DFT results

ZrTiNbN3 [P312] | PBEsol | elastic constant C33: 611.1 GPa | elastic constant C44: 158.3 GPa | VRH Poisson's ratio: 0.249 | longitudinal sound velocity v_l (polycrystalline): 8.481 km/s | polycrystalline transverse sound velocity: 4.905 km/s | elastic-constant Debye temperature T_D: 732.7 K
Hf4IrAu [P4/mmm] | LDA | electronic DOS in a window of about ±0.2 eV centered on the Fermi energy: 0.499 states/eV per atom
wurtzite-derived zinc antimony nitride | r2SCAN | crystal density: 6.316 g cm⁻³ | average distance from each atom to its closest neighbor: 1.993 Å | unit-cell parameter a: 9.984 Å | b lattice parameter: 5.750 Å | c: 5.396 Å | average distance from the Sb site to its 4 nearest neighbors: 2.002 Å
Ti2Ru3 [I4/mmm] | PBEsol | calculated bandgap energy: 0.00 eV
CdBeZn2S4 [P3m1] | PBEsol | static k value: 8.9
ordered Ba0.5Sr0.5Mg2 [Imm2] | HISS | electronic DOS in a window of about ±0.2 eV centered on the Fermi energy: 0.679 states/eV per atom
ZnLa2VO6 [R-3] | HSE06 | largest local magnetic moment (spin contribution): 0.835 Bohr magnetons
KAuTe2 [P4/mbm] | PBEsol (remark: doubtful) | ⟨ε_∞⟩: 11.06 | average κ_L at 300 K: 1.163 W/(m K) | κ_lat ⊥ c at 300 K: 0.364 W/(m K) | lattice thermal conductivity in the c direction at 300 K: 2.760 W/(m K) | isotopically pure lattice thermal conductivity κ_pure at 300 K, averaged over x, y and z: 1.167 W/(m K) | directionally averaged long-wavelength refractive index: 3.325
ScNi [Pm-3m] | LDA | electronic DOS in a window of about ±0.2 eV centered on the Fermi energy: 0.645 states/eV per atom | Fermi-surface average of v_F: 5.954 10⁵ m/s
ZnGaAlS3O [P1] | MS-PBEl | calculated bandgap energy: 2.69 eV
GaAlBP3 [P3m1], biaxially strained by +0.75% in the (0001) plane | rSCAN | energy relative to the unstrained structure: 1.236 meV per atom | average in-plane stress (tensile positive): 1.569 GPa
Al2In2PAs3 [C2/m] | r2SCAN | electronic DOS in a window of about ±0.2 eV centered on the Fermi energy: 0.407 states/eV per atom
Rb2LuGaBr6 [R-3] | PBEsol | calculated bandgap energy: 3.08 eV
cobalt cyanamide (CoCN2) [R-3m] | r2SCAN | volume per atom: 8.9 Å3/atom; vs measured: CoCN2 (P63/mmc): volume = 10.49 Å³/atom (293 K, diffraction)
ZrZnGe2 [P4/nmm] | SevenNet-l3i5 (machine-learned potential) | bulk modulus B: 110 GPa
cubic thallium fluorosilicate | HSE06 | calculated smallest direct gap: 6.264 eV